formula  symmetry  method  result  experimental value
sodium palladium hydride (Na2PdH3)  Cmmm  r²SCANh  calculated lowest direct bandgap 2.34 eV; theoretical density 2.93 g/cm^3  -
La2YZr2Si4  P21/c  r2SCAN  cell volume per atom 22.7 Å³/atom  -
iron(III) sulfide  Imm2  r2SCAN  theoretical density 3.25 g/cm^3; cohesive energy 4.11 eV per atom  Fe2S3 (phase not stated): density 4.3 g/cm³ (293 K)
chromium vanadium oxide (CrVO5)  P4/n  r²SCAN+U  cell volume per atom 12.2 Å³/atom  -
thorium nitride fluoride  P4/nmm  HSE06  calculated lowest direct bandgap 4.47 eV; theoretical density 8.93 g/cm^3; energy relative to the most stable decomposition products 116 meV/atom  ThNF (R-3m): band gap 3.0 eV (approximate experimental value)
sodium iron scandium oxide (Na2FeScO4)  R-3m  r²SCAN+U  formation energy per atom -2.48 eV per atom  -
CaPtAu2Si  P4/nmm  r2SCAN  cell volume per atom 19.9 Å³/atom  -
potassium nickel ruthenium oxide (K2NiRuO6)  Fm-3m  r²SCAN+rVV10  theoretical density 4.79 g/cm^3; energy relative to the most stable decomposition products 157 meV/atom; cohesive energy 4.27 eV per atom  -